Simulation summary

We ran r²SCAN on MnSe4Ti (C2/m) (remark: doubtful: it includes the strain energy of another functional's geometry) and found that its energy of formation is -0.96 eV per atom.
We ran PET-OMat-S (machine-learned potential) on NiPdRh4Zr2 (Cmmm) and found that its energy of formation is -0.66 eV per atom.
We ran vdW-DF-C09 on AlSnTi6 (Pmm2) (remark: doubtful: it includes the strain energy of another functional's geometry) and found that its energy of formation is -0.28 eV per atom.
We ran MS-PBEl on IrRuY (Imma) (remark: doubtful: it includes the strain energy of another functional's geometry) and found that its energy of formation is -0.55 eV per atom.
We ran r²SCAN on TiRu (Imma) and found that its energy of formation is -0.58 eV per atom. When TiRu (Pm-3m) is measured, the formation enthalpy is -154 kJ/mol (calorimetry).
When As2V3 (P4/m) is calculated with BEEF-vdW, the energy of formation is -0.43 eV per atom.
When FeNb2S5Te (Cm) is calculated with SevenNet-0 (machine-learned potential) (remark: doubtful: it includes the strain energy of another functional's geometry), the energy of formation is -0.64 eV per atom.
When C2HfV2 (Immm) is calculated with HSE, the energy of formation is -0.80 eV per atom.
When AuCu3In5Sn3 (Cm) is calculated with SevenNet-0 (machine-learned potential), the energy of formation is -0.07 eV per atom.
When AuY2Zn (Fm-3m) is calculated with PET-MAD-S 1.6 (machine-learned potential), the energy of formation is -0.67 eV per atom.
We ran GGA-PBEsol on Au3CaGa (I4mm) and found that its energy of formation is -0.50 eV per atom.
When Sc2SbTe (R-3m) is calculated with GGA-PBEsol, the energy of formation is -1.10 eV per atom.
We ran r²SCAN on CsVAs2O7 (C2) and found that its energy of formation is -1.78 eV per atom.
When Al3Co4Si (R3) is calculated with GGA-PBEsol, the energy of formation is -0.53 eV per atom.
We ran LDA on Y4Pt4Ga (C2/m) and found that its energy of formation is -1.15 eV per atom.
When Al2Mn3Si (Cmmm) is calculated with GGA-PBEsol, the energy of formation is -0.31 eV per atom.
When In2La4O (I4/mmm) is calculated with MACE-MPA-0 (machine-learned potential), the energy of formation is -1.13 eV per atom.
We ran r²SCAN on V3Te4 (R-3) and found that its energy of formation is -0.38 eV per atom.
When Pt2Se5TeTi (Cm) is calculated with HSE (remark: doubtful: it includes the strain energy of another functional's geometry), the energy of formation is -0.63 eV per atom.
We ran HSE on LiNbOsSn (F-43m) and found that its energy of formation is -0.46 eV per atom.
When In3Os (P42/mnm) is calculated with GGA-PBEsol, the energy of formation is 0.02 eV per atom.
We ran r²SCAN on Co7Hf (P-6m2) and found that its energy of formation is 0.06 eV per atom.
When AlHS (P-6m2) is calculated with GGA-PBEsol, the energy of formation is -0.23 eV per atom.
When Ba3Hg4Ge2 (C2/m) is calculated with LDA (remark: doubtful: it includes the strain energy of another functional's geometry), the energy of formation is -0.59 eV per atom.